Calculated properties

When an arsenic dopant on a tellurium site (site 5 of 5) in monoclinic Sb6SeTe8 in Cm (12.5% As) is calculated with PBE+D3(BJ), the calculated gap between filled and empty levels is 0.000 eV. We ran PET-OMat-S (machine-learned potential) on monoclinic ordered NiGe0.5Si0.5 in P2_1 (remark: without LO-TO splitting) and found that its top optical phonon is 356 cm-1. When monoclinic As2GaIn3PSb in Pm is calculated with optB88-vdW, the volume is 29.3 Å³/atom. We ran DFT (PBE) on rhombohedral AlGa2InO6 in R3 (remark: doubtful: it includes the strain energy of another functional's geometry) and found that its energy of mixing from GaAlO3 and GaInO3 in the R-3 structure is 28.64 meV/atom. We ran DFT (PBE) on an atomically thin sheet of CdI2-type PtSe2 (1 layer) (remark: doubtful: it includes the strain energy of another functional's geometry) and found that its energy of formation is -0.38 eV/atom. When monoclinic Ge2S2SeSn2Te in Pm is calculated with DFT (LDA), the energy of mixing from Sn2Ge2Se3Te and Sn2Ge2S3Te in the Pm structure is 4.710 meV/atom, the shear modulus (Hill average) is 23.32 GPa, the Young's modulus (Hill average) is 58.22 GPa, the highest zone-centre vibration of the computed cell is 286.4 cm⁻¹ and the Poisson's ratio (Hill average) is 0.248. We ran DFT (PBEsol) on K substituting for Cs in Cs2LiIrC6N6 in Fm-3m (1 in 4) and found that its lattice constant a is 10.67 Å, its mean distance from the doped site to its 24 nearest neighbours is 3.814 Å and its change in volume per atom is -0.303 %. When NaCu4S4 (P-3m1) is measured, a = 3.83, c = 12.07 Å. We ran DFT (PBE) on NaCu4S4 in P-3m1 and found that its lattice constant a is 3.834 Å, its lattice constant c is 12.23 Å, its density is 4.322 g/cm³, its mean distance to the nearest neighbour is 2.312 Å and its mean distance from S to its 4 nearest neighbours is 2.273 Å. When a neutral mercury antisite on the cadmium site (site 4 of 5) in trigonal Cd5HgS6 in P3m1 (36-atom cell) is calculated with DFT (r2SCAN), the mean outward shift of the defect site's first shell of neighbours is 0.021 Å and the largest shift of a host atom is 0.029 Å. We ran DFT (PBEsol) on cubic elpasolite F6KRb2V (remark: doubtful) and found that its density of states within about 0.4 eV of the Fermi level is 0.383 states/eV per atom and its spin polarisation near the Fermi level is 100 %. When ZrNbCN in R3m is calculated with r2SCAN+rVV10, the density of states within about 0.4 eV of the Fermi level is 0.316 states/eV per atom. We ran DFT (PBEsol) on orthorhombic B4OsRu(110) surface in Pmm2 (4.9 Å film) and found that its density of states within about 0.2 eV of the Fermi level is 0.390 states/eV per atom. In the lab, GeP2Zn (I-42d) shows a volume of 20.05 Å³/atom (diffraction). We ran PET-OMat-S+D3(BJ) (machine-learned potential) on chalcopyrite GeP2Zn and found that its volume is 19.7 Å³/atom. When hexagonal Al5W(10-10) surface in P6_322 (8.5 Å film) is calculated with revPBE, the work function is 3.90 eV. When hexagonal C2GaV in P6_3mc is calculated with DFT (PBE), the lattice constant a is 3.314 Å, the lattice constant c is 10.53 Å, the density is 4.798 g/cm³, the mean distance to the nearest neighbour is 1.925 Å and the shortest distance between two atoms is 1.830 Å. We ran DFT (PBEsol) on orthorhombic BaFe2OS2 in Pmmn and found that its net moment is 1.32 μB/atom. We ran DFT (PBEsol) on trigonal AlAs3Ga2(11-20) surface in P3m1 (8.0 Å film) and found that its ionization energy is 5.13 eV. When rhombohedral GeLi2O6W(11-20) surface in R-3 (10.1 Å film) is calculated with DFT (PBE), the ionization energy is 6.56 eV. We ran PBE+D3(BJ) on an atomically thin sheet of monoclinic HfSe4Sn in C2/m (2 layers) and found that its mean distance to the nearest neighbour is 2.672 Å, its height between the outermost atoms is 9.421 Å and its mean spacing of the layers is 6.118 Å. When the (110) surface of LaSO in Cmce (8.0 Å film) is calculated with DFT (PBEsol), the ionization energy is 3.65 eV. We ran HSE06@PBE on tetragonal HfO2(100) surface in P4_2/nmc (5.4 Å film) and found that its ionization energy is 5.93 eV. When Na substituting for Ca in CaPd5 in P6/mmm (under +1.6% of biaxial strain in the (0001) plane, 1 in 6) is calculated with DFT (r2SCAN) (remark: doubtful: it includes the strain energy of another functional's geometry), the substitution energy is 2.27 eV. When hexagonal MoN2Zr in P-6m2 is calculated with PET-MAD-S 1.6 (machine-learned potential), the shear modulus (Hill average) is 148.8 GPa, the Young's modulus (Hill average) is 363.6 GPa, the elastic constant C11 is 419.1 GPa, the elastic constant C12 is 147.0 GPa, the elastic constant C13 is 88.19 GPa and the elastic constant C33 is 472.2 GPa. When monoclinic FeNi(001) surface in C2/m (8.5 Å film) is calculated with vdW-DF-C09, the density of states within about 0.2 eV of the Fermi level is 0.896 states/eV per atom, the spin polarisation near the Fermi level is -61.06 % and the largest spin moment on one atom is 2.950 μB.